First-principles data

Calculations on BaCuTe2 (space group P4/nmm, tetragonal) with r²SCAN yield a net magnetization of 0.00 μB per atom.

Calculations on CuZnW2O8 (space group P-1, triclinic) with r²SCAN (remark: without LO-TO splitting) yield a highest-frequency Γ mode without LO–TO splitting of 905 cm-1.

Calculations on Cs3Au6Tl5 (space group Immm, orthorhombic) with r²SCAN yield a net magnetization of 0.00 μB per atom.

Calculations on GaSiS3 (space group P-31m) with r2SCAN+rVV10, harmonic yield a softest optical mode frequency at the Γ point (r2SCAN, negative for an unstable mode) of 79 cm-1, a r2SCAN wavenumber of the highest optical mode at Γ excluding the non-analytical term of 591 cm-1, a lowest phonon frequency at cell-doubling wave vectors from r2SCAN (negative values denote imaginary modes) of 20 cm-1, a softest unstable phonon frequency calculated with the r2SCAN functional (negative, or 0 if there is none) of 0 cm-1, a max. phonon freq. (r2SCAN) of 596 cm-1 and an average phonon frequency ⟨ω⟩ calculated with r2SCAN of 261 cm-1.

Calculations on Co(SCN)2 (space group C2/m) with HSE yield a computed E_g (direct) of 3.13 eV. When Co(SCN)2 (C2/m) is measured, the band gap is 3.2 eV (powder, diffuse reflectance).

Calculations on Sc4C3 (space group I-43d, cubic) with derived from AMSET without the carriers' screening of phonons (r2SCAN's bands fitted to HSE06's, with spin-orbit coupling), and from the phonons' Boltzmann equation (r2SCAN+rVV10) yield a zT_max (n-type, 300 K, calculated κ_lat) of 0.0422.

Calculations on iron oxybromide (space group Pmmn, orthorhombic) with r2SCAN+U yield a B_0 of 31 GPa.

With rev-vdW-DF2, we obtain for ScTe3 (space group Cmcm, orthorhombic) a net magnetization of 0.00 μB per atom.

With r²SCAN, we obtain for a (111)-oriented FeBe5 surface (space group F-43m, cubic) a surface formation energy of 2.05 J m⁻².

With r²SCAN, we obtain for a (102)-oriented CdBeTe2 surface (space group I-42d, tetragonal) a surface formation energy of 0.32 J m⁻².

Calculations on Ta2NiAs (space group P2_1/m, monoclinic) with r²SCAN yield a bandwidth of hyperbolic dispersion of 0.00 eV, a C* of 3, a CIELAB lightness of 75.7, a redness (a*) of 3, a colour coordinate b* of 2 and a lowest plasma energy E_p over electric-field directions of 2.83 eV.

With HSE, we obtain for ScInTe3 (space group R3m, rhombohedral) a computed E_g (direct) of 1.41 eV.

Calculations on In3AlO6 (space group R-3, rhombohedral) with r²SCAN yield a volume per atom of 11.8 A^3/atom.

Calculations on Ti3SiO (space group Cmcm, orthorhombic) with phonons alone in r2SCAN, at 300 K yield a r2SCAN electron mean free path at room temperature, including any spin-orbit correction of 7.2 nm and a phonon contribution to the electrical resistivity at room temperature of 30.14 μΩ cm.

With r2SCAN+rVV10, we obtain for In3GaSb4 (space group I-42m, tetragonal) a max. principal κ_L (300 K, BTE, r2SCAN) of 11.92 W/(m K) and an increase in lattice thermal conductivity on isotopic purification at room temperature (dispersion-corrected r2SCAN) of 0.45 %.

Calculations on the (001) surface of Ca6CdMnO8 (space group P4/mmm) with r2SCAN+U yield a surface formation energy of 0.74 J m⁻².

With r²SCAN, we obtain for Fe3Ni6Zn (space group P2_1/m, monoclinic) a ΔE_f of -0.11 eV/atom.

Calculations on α-germanium selenide (space group Pnma, orthorhombic) with evGW0 from r2SCAN yield an E_g^dir (evGW₀) of 1.57 eV. When it is measured, the smallest direct gap is 1.15 eV (single crystal, room-temperature absorption).

With linear response in r2SCAN, we obtain for Zr2TiN (space group Immm, orthorhombic) an electron-phonon mass enhancement parameter λ of 0.36.

Calculations on Zn3Sb2 (space group C2/m) with r²SCAN yield a net magnetization of 0.00 μB per atom.

With GGA-PBEsol, we obtain for TlPaO3 (space group Pm-3m, cubic) a net magnetization of 0.00 μB per atom.

With r²SCAN, we obtain for Ba3GeO4 (space group Pmn2_1, orthorhombic) a density ρ of 5.58 g/cm³, an energy relative to competing phases of 127 meV/atom and a cohesion energy of 5.13 eV/atom.

Calculations on Dy3GaO6 (space group Cmc21) with r²SCAN yield a high-frequency dielectric constant ε_∞ of 3.89.

With rev-vdW-DF2, we obtain for Nd2Cu2Hg (space group Cmmm, orthorhombic) a density ρ of 9.10 g/cm³, an energy relative to competing phases of 1 meV/atom and a DOS at E_F of 0.84 per eV per atom.

Calculations on thorium nitride chloride (space group P4/nmm, tetragonal) with BSE on r2SCAN yield a chlorine K-edge XANES linear dichroic signal of 0.07 Mb and a BSE core-exciton binding energy of the first Cl K-edge peak of -1.0 eV.

With r²SCAN, we obtain for Sr3Ta2O7 (space group I4/mmm, tetragonal) a volume per atom of 13.9 A^3/atom.

With r2SCAN+rVV10, we obtain for La4IrSe3 (space group R-3m, rhombohedral) a ΔE_f of -1.89 eV/atom.

With r²SCAN, we obtain for Sc2O (space group Fd-3m, cubic) (spin-orbit: if heavy) a ρ_ph(300 K) along the best-conducting direction (r2SCAN, SOC-corrected where applicable) of 79.91 μΩ cm, a r2SCAN electrical resistivity anisotropy ratio (max/min, including any SOC correction) of 1.00, a phonon contribution to the resistivity at 77 K from Ziman's formula with the r2SCAN functional and any spin-orbit coupling (SOC) correction of 7.65 μΩ cm, a (1/ρ)(dρ/dT) of the phonon-limited resistivity at room temperature in r2SCAN with any SOC correction of 0.400 % per K, a Drude relaxation time at room temperature (r2SCAN, with any spin-orbit correction) of 12.6 fs and a plasma frequency ω_p (r²SCAN, with any spin-orbit correction) of 2.20 eV.

With r²SCAN, we obtain for Cu2MgSiSe4 (space group Pmn21) a shear modulus G of 26 GPa and an E-modulus of 68 GPa.

Calculations on cesium ruthenate (space group Pnma, orthorhombic) with r²SCAN yield a volume per atom of 22.7 A^3/atom.

With the Boltzmann equation for a metal (r2SCAN, scaled by Ziman's formula, with PBEsol's spin-orbit correction), we obtain for Th5C (space group R-3m, rhombohedral) a phonon contribution to the electrical resistivity at 77 K (Ziman formula) of 9.11 μΩ cm.

Calculations on a (102)-oriented Co2ZnSi surface (space group P4/mmm, tetragonal) with r²SCAN yield a surface formation energy of 1.86 J m⁻².